crystal  space group  system  functional  remark  result  experiment
rhombohedral lithium niobate  No. 161  under biaxial strain of -0.5% in the (10-10) plane  PBEsol  -  lattice constant c 13.74 Å; density 4.705 g/cm³; mean distance to the nearest neighbour 1.913 Å; shortest distance from Li to its first shell of neighbours 2.036 Å; longest distance from Li to its first shell of neighbours 2.242 Å; strain normal to the (10-10) plane 0.334 %  unstrained LiNbO3 (R3c): density 4.63 g/cm³ (single crystal); unstrained LiNbO3 (trigonal, distorted ilmenite type, R3c): a = 5.147, c = 13.856 Å (single crystal)
rock-salt zirconium nitride  -  -  optB88-vdW  -  volume 12 Å³/atom  volume 11.99 Å³/atom (diffraction)
CdNiO4Zn2  No. 8  -  PBE  -  net magnetic moment 0.3 μB/atom  -
Al2BiO6Ti  No. 146  shear strain of +4.5% between the [11-20] and [1-100] directions  RPBE  -  largest spin moment on one atom 0.755 μB  -
AuInO  No. 93  -  WC  -  calculated band gap 0.0 eV  -
PbGe  I-4m2  -  r²SCAN  -  density of states within about 0.2 eV of the Fermi level 0.480 states/eV per atom; mean Fermi velocity 12.09 10⁵ m/s  -
FeO3Sb  No. 161  -  PET-OMat-S (machine-learned potential)  not the ground state  lowest optical phonon at the zone centre (negative if imaginary) 51.35 cm⁻¹  -
C8GeSi7  No. 6  -  PET-OMAD-S+D3(BJ) (machine-learned potential)  -  volume 10 Å³/atom  -
CaO6SrTi2  No. 25  +0.75% strain applied along the [100] axis  PBE  -  energy relative to the unstrained cell 0.416 meV/atom; uniaxial stress, positive in tension 1.470 GPa  -
MnFePd  Cm  on the lattice of MnFeNi  PBE  -  density of states within about 0.4 eV of the Fermi level 1.073 states/eV per atom; largest spin moment on one atom 1.533 μB  -
Sc2ZnO4  R3m  -  PBE  -  calculated smallest direct gap 2.925 eV  -
Ni  Fm-3m  -  PET-OMat-S (machine-learned potential)  -  shear modulus (Hill average) 93.12 GPa; Young's modulus (Hill average) 242.9 GPa; elastic constant C11 283.6 GPa; elastic constant C12 168.2 GPa; elastic constant C44 128.4 GPa; Poisson's ratio (Hill average) 0.304  shear modulus 77 GPa (annealed), Young's modulus 206 GPa (fcc), C11 251 GPa (fcc, single crystal), C12 153 GPa (fcc), C44 125 GPa (fcc), Poisson's ratio 0.31 (fcc, 298 K)